Calculated properties

Calculations on MgNi4S5 (P63/mmc) with r2SCAN+rVV10 yield a volume of 14.6 Å³ per atom. Calculations on SrNiHf2O6 (Cmcm, orthorhombic) with r2SCAN+U yield a volume of 12.8 Å³ per atom. Calculations on KCaGd2Y3O5Cl6 (Cm, monoclinic) with r²SCAN yield a volume of 23.2 Å³ per atom. Calculations on Cu2ZrRuO6 (Pmn21) with r²SCAN yield a volume of 10.9 Å³ per atom. With r2SCAN+rVV10, we obtain for La2ZnS4 (Pnma) a volume of 24.3 Å³ per atom. Calculations on Ca3TiOS4 (P1, triclinic) with r²SCAN yield a volume of 20.7 Å³ per atom. Calculations on CrGe2 (P4/mmm) with r²SCAN yield a volume of 15.7 Å³ per atom. With r²SCAN, we obtain for Al2MoO6 (Pbcn, orthorhombic) a volume of 9.7 Å³ per atom. With r²SCAN, we obtain for Au2MoO4 (P2/c, monoclinic) a volume of 14.1 Å³ per atom. Calculations on HfSn3O5 (P21/c, monoclinic) with r2SCAN+rVV10 yield a volume of 15.2 Å³ per atom. With r2SCAN+rVV10, we obtain for ZrMoO5 (P21/c) a volume of 12.1 Å³ per atom. With r2SCAN+D4, we obtain for Zr2SBr2 (P63/mmc, hexagonal) a volume of 22.2 Å³ per atom. Calculations on GeTaO4 (Cmcm, orthorhombic) with r²SCAN yield a volume of 12.2 Å³ per atom. Calculations on Ca4SnO5 (P-3m1, trigonal) with r²SCAN yield a volume of 14.3 Å³ per atom. Calculations on ScRh3O6 (R3, rhombohedral) with r²SCAN yield a volume of 10.9 Å³ per atom. Calculations on Ti5Ta5N8 (P63/mmc, hexagonal) with r²SCAN yield a volume of 10.9 Å³ per atom. With r²SCAN, we obtain for TcAg2Zn (P-3m1) a volume of 15.6 Å³ per atom. With r2SCAN+rVV10, we obtain for RhZn3As3 (P63/mmc, hexagonal) a volume of 17.1 Å³ per atom. With r2SCAN+U+rVV10, we obtain for CoHfSnO6 (P-1, triclinic) a volume of 11.4 Å³ per atom. Calculations on Cu3Zn3In (P21/m, monoclinic) with r²SCAN yield a volume of 14.2 Å³ per atom. Calculations on Ni6Pd8In (Fmmm) with r²SCAN yield a volume of 13.5 Å³ per atom. With r2SCAN+U, we obtain for Li2MgFeO4 (P2/c, monoclinic) a volume of 8.8 Å³ per atom. With r²SCAN, we obtain for Ca2RuIn (R-3m, rhombohedral) a volume of 26.7 Å³ per atom. Calculations on SrO2 (I4/mmm, tetragonal) with r2SCAN+U yield a volume of 13.9 Å³ per atom. When it is measured, the volume is 13.76 Å³/atom (diffraction). Calculations on Sc4C3 (I-43d, cubic) with r2SCAN+rVV10 yield a volume of 13.2 Å³ per atom. With r²SCAN, we obtain for inverse spinel Mg2TiO4 (Imma, orthorhombic) a volume of 10.7 Å³ per atom. Calculations on Na2HfGeO5 (P21/c, monoclinic) (spin-unpolarized) with r²SCAN yield a volume of 14.3 Å³ per atom. Calculations on La2Pd2S5 (Cmcm, orthorhombic) with r2SCAN+rVV10 yield a volume of 22.2 Å³ per atom. Calculations on Bi2PtO6 (P312, trigonal) with r2SCAN+rVV10 yield a volume of 13.8 Å³ per atom. With r²SCAN, we obtain for TiRu2O6 (P21/c, monoclinic) a volume of 10.5 Å³ per atom. Calculations on YCo3Ti2N4 (P1, triclinic) with r²SCAN yield a volume of 11.1 Å³ per atom. Calculations on SrAgAl (P-6m2, hexagonal) with r²SCAN yield a volume of 26.8 Å³ per atom.